First-principles data

With r²SCAN+rVV10, we obtain for tetragonal Ag4SnTe5 (#82) a bulk elastic modulus of 47 GPa. With HSE06 hybrid DFT, we obtain for triclinic Ba4TiN4 (#2) a calculated energy band gap of 1.6 eV. Calculations on Hg3ZnS4 (P-43m) with DD-RSH-CAM with spin-orbit coupling yield an offset of the lowest direct gap above the band gap calculated with DD-RSH-CAM of 0.00 eV. Calculations on Y2C electride (R-3m) with r²SCAN+rVV10 yield a cell volume per atom of 23 Å3/atom. Experimentally, it has a volume of 22.71 Å³/atom (diffraction). Calculations on Y2Pd6Al (C2/m) with r²SCAN+rVV10 yield a magnetic moment of 0.0 μB per atom. Calculations on tetragonal PtGaO4 (#109) with r2SCAN meta-GGA yield a largest atomic magnetic moment of 0.30 Bohr magnetons, a saturation magnetisation μ_0M_s of 0.19 T, a magnitude of the spin polarisation P at the Fermi energy of 93 % and a min(E_non-FM) − EFM of 18 meV per magnetic atom. Calculations on monoclinic Mg3Al2N4 (#15) with HSE06 with spin-orbit coupling where it matters, over all directions yield an effective mass of electrons of 0.30 m0. Calculations on cubic Ca6ZrO8 (#225) with the study of doping limits (r²SCAN, against HSE06's band edges) yield an upper limit of the Fermi level under n-type doping, measured down from the CBM of 0.28 eV and a p-type doping limit above the VBM of 2.08 eV.